DFT results

compound	space group	case	functional	remark	result	observed
fluorite-type PtSn₂(111) surface	-	film thickness 15.1 Å	PBEsol	-	density of states within about 0.2 eV of the Fermi level 0.464 states/eV per atom	-
monoclinic ZrSnS₂Se₂	Pm	-	rev-vdW-DF2	-	energy of formation -0.92 eV/atom	-
KCu4As2	R-3m	Sn substituting for As, 1 in 8	PBE	-	lattice constant a 4.150 Å; lattice constant c 26.61 Å; mean distance from the doped site to its 7 nearest neighbours 2.742 Å; change in volume per atom 2.274 %	-
IrCo3Ni2	P-3m1	-	PET-OMat-S (machine-learned potential)	-	elastic constant C44 91.59 GPa	-
monoclinic Cu₃TeS₃Cl	Cm	Cd on the Cu site (site 2 of 2), doped with 16.7% cadmium and biaxially strained by -1.6% in the (101̄0) plane	PBE	-	lattice constant a 7.864 Å; lattice constant b 7.319 Å; lattice constant c 5.936 Å; mean distance from the doped site to its 4 nearest neighbours 2.571 Å; change in volume per atom 5.169 %	-
tetragonal LiCuO(110) surface	I4/mmm	film thickness 12.0 Å	RPBE	-	ionization energy 3.84 eV	-
NbGe2	P6222	(0001) surface, 4.5 Å film	r2SCAN	doubtful: it includes the strain energy of another functional's geometry	surface energy 1.73 J/m2	-
L10 NiPt	P4/mmm	-	LAK	-	net moment 0.69 μB/atom	NiPt (disordered, Fm-3m): saturation moment per atom = 0.25 μB (disordered, vibrating sample magnetometer)
rhombohedral PbSnSe₂Te	R3m	2D slab, 1-layer	rVV10	-	cleavage energy 0.52 J/m2	-
tetragonal Sr₂BiNbO₆	I4/m	-	SevenNet-0+D3(BJ) (machine-learned potential)	-	highest zone-centre vibration of the computed cell 751.5 cm⁻¹	-
cubic FeNi	Pm3̄m	-	MEAM (force field)	-	volume 11.6 Å³/atom	FeNi (P4/mmm): volume = 11.49 Å³/atom (diffraction)
rhombohedral Na₂TaNbO₆	R3	-	r²SCAN+D3(BJ)	-	shear modulus (Hill average) 46.22 GPa; Young's modulus (Hill average) 119.0 GPa; highest zone-centre vibration of the computed cell 801.3 cm⁻¹; energy of mixing from NaNbO3 and NaTaO3 in the R-3 structure 1.170 meV/atom; Poisson's ratio (Hill average) 0.287; longitudinal speed of sound in a polycrystal 5.314 km/s	-
TaNbC2	-	(10-10) film, about 8 Å thick	PBE	-	density of states within about 0.2 eV of the Fermi level 0.378 states/eV per atom	-
orthorhombic IrWO₅	Amm2	neutral O vacancy (next to 2 Ir and 1 W), 28-atom supercell, referenced to the pure elements	LDA	doubtful: it includes the strain energy of another functional's geometry	defect formation energy 3.40 eV	-
triclinic InGa₅As₆	P1	neutral Ga vacancy (site 4 of 5), 24-atom supercell	r2SCAN	doubtful: the moment doesn't fit the electron count, so bands are partly filled on this k-mesh	calculated widest gap near the Fermi level 0.428 eV; calculated gap between filled and empty levels 0.000 eV	-
monoclinic SnGe₂Si₉	Cm	-	WC	-	hole mass (harmonic mean over directions) 0.174 m_e	-